Computed values

purple plague (AuAl₂) / PBEsol, at 300 K with vibrations / vibrationally corrected PBEsol equilibrium volume at 300 K: 18.23 A^3/atom [experimental value: volume = 18.00 Å³/atom (diffraction)]